## hexagonal molybdenum monophosphide
PET-OMAD-S (machine-learned potential) results
average volume per atom: 14 Å^3/atom
experiment: volume 14.35 Å³/atom (diffraction)

## L12 AuCu3
PBEsol results
average volume per atom: 13 Å^3/atom
experiment: volume 13.08 Å³/atom (diffraction)

## Zn4S2SeTe (space group P3m1)
PBEsol results
wavenumber of the lowest-lying optical phonon at the Brillouin zone centre (negative if imaginary): 41.03 cm-1

## Ta3SbO10 (space group Pmm2)
r2SCAN+D3(BJ) results
electron effective mass: 0.58 m0

## Sc2InGaO6 (space group R3)
HSE06 results
calculated Eg^dir: 5.591 eV

## CoCu (space group P-6m2), +1.5% biaxial strain in the (10-10) plane
PBEsol results
density of states N(E) averaged over approximately EF ± 0.2 eV: 1.023 states/eV per atom
average Fermi velocity: 3.143 10⁵ m/s
spin polarisation near the Fermi level: -65.66 %
largest local spin magnetic moment μ_spin: 1.591 μB
elastic strain energy: 4.121 meV atom⁻¹
average of the two in-plane principal stresses (tension taken as positive): 4.535 GPa

## In2Ga3AlN6 (space group Cm), -1.5% biaxial strain in the (001) plane
GFN1-xTB (tight binding) results
average volume per atom: 14 Å^3/atom

## Nb8C3N5 (space group Pmmm)
PET-MAD-S 1.6 (machine-learned potential) results
remark: without LO-TO splitting
highest optical phonon frequency at Γ: 642 cm-1

## NiFe (space group P-6m2)
PBEsol results
magnetization M: 1.5 μB/atom
experiment: NiFe (alloy, Fm-3m): saturation moment per atom 1.64 μB (magnetic induction)

## PbZnSe2 (space group P3m1), on the lattice of PbZnS2
rVV10 results
mean nearest-neighbour (NN) spacing: 2.514 Å
mean first-shell distance at the Se site: 2.581 Å

## Mn6ZnPbC2 (space group P4/mmm), on the lattice of Mn6ZnGaC2
WC results
calculated band gap Eg: 0.0 eV

## MoCoCu2 (space group Amm2)
PBE results
lattice parameter a: 4.294 Å
lattice parameter b: 5.137 Å
lattice constant c: 9.153 Å
mass density: 9.277 g/cc
mean nearest-neighbour (NN) spacing: 2.539 Å
minimum first-shell distance around Co: 2.569 Å